Calculated properties

With DFT-r2SCAN, we obtain for Bi1 Hf17 O48 Sn6 in P2 a volume per atom of 12 A^3/atom.
With DFT-r2SCAN, we obtain for Zr6Ti12TaSbO40 in P2 a volume per atom of 11 A^3/atom.
Calculations on Cr1 Ge1 S3 Se1 Tl1 in P21/m with DFT-r2SCAN yield a volume per atom of 24 A^3/atom.
With r²SCAN+rVV10, we obtain for Na2 S6 Zn5 in P-4m2 a volume per atom of 19 A^3/atom.
Calculations on Li3Pr8CuTa4O24 in P-1 with DFT-r2SCAN yield a volume per atom of 13 A^3/atom.
Calculations on Re1 S1 Te1 in F-43m with r²SCAN+rVV10 yield a volume per atom of 21 A^3/atom. As measured, it has a volume of 21.11 Å³/atom (296 K, diffraction).
Calculations on Al5 Cu1 O9 in P-3 with DFT-r2SCAN yield a volume per atom of 9 A^3/atom.
Calculations on GaAl3As4 in P-43m with r²SCAN+rVV10 yield a volume per atom of 23 A^3/atom.
Calculations on ScCuGaGe24Si32P5 in P1 (no spin) with DFT-r2SCAN yield a volume per atom of 21 A^3/atom.
Calculations on MgGeO3 in Pnma with r²SCAN+rVV10 yield a volume per atom of 11 A^3/atom. Experiment gives MgGeO3 (C2/c) a volume of 10.88 Å³/atom (293 K, diffraction).
Calculations on FePd in P-3m1 with DFT-r2SCAN yield a volume per atom of 14 A^3/atom.
Calculations on MgWOsZn in F-43m with DFT-r2SCAN yield a volume per atom of 15 A^3/atom.
With r²SCAN+rVV10, we obtain for Cd3(SH)S2Cl in P21/m a volume per atom of 23 A^3/atom.
Calculations on Al1 Mn1 Si62 in R3m with DFT-r2SCAN yield a volume per atom of 20 A^3/atom.
With r²SCAN+rVV10, we obtain for SnSe2 in C2/m a volume per atom of 26 A^3/atom. In the lab, SnSe2 (P-3m1) shows a volume of 25.64 Å³/atom (diffraction).
With DFT-r2SCAN, we obtain for Nb11VSi11B in Imm2 a volume per atom of 15 A^3/atom.